According to HSE06+D3, BiNO<sub>2</sub>F<sub>6</sub> (Cmmm) (at 1.5 GPa) has a computed band gap of 5.20 eV.

According to r2SCAN+rVV10, GaPtZr (P6<sub>3</sub>/mmc) has an atomic volume of 17.0 Å³ per atom.

At the DFT-PBEsol level, SiC (Imm2) (remark: without LO-TO splitting) shows a highest optical phonon frequency at Γ of 917 cm^-1. As measured, SiC (3C (zinc blende), F-43m) has a highest zone-centre phonon of 797.5 cm⁻¹ (292 K, FTIR reflectance).

At the HISS level, MgGe<sub>2</sub>O<sub>5</sub> (Cmcm) shows a computed direct gap E<sub>g</sub>,dir of 5.567 eV.

At the DD-PBE0+SOC level, Nb<sub>2</sub>CaO<sub>6</sub> (C2/m) (on the lattice of SrNb2O6) shows a computed band gap of 6.11 eV.

At the DD-RSH-CAM level, KCsSe (F-43m) shows a computed band gap of 3.73 eV.

At the PET-OMat-S (machine-learned potential) level, AlSb (F-43m) shows an average κ<sub>L</sub> at 300 K of 37.62 W/mK and a directionally averaged lattice thermal conductivity at 300 K without isotope scattering of 38.64 W/mK. In the lab, it shows a thermal conductivity of 57 W/(m K) (300 K, lattice part).

According to DFT-r2SCAN, AuPdLaCa (F-43m) has a formation energy from the elements of -0.80 eV atom⁻¹.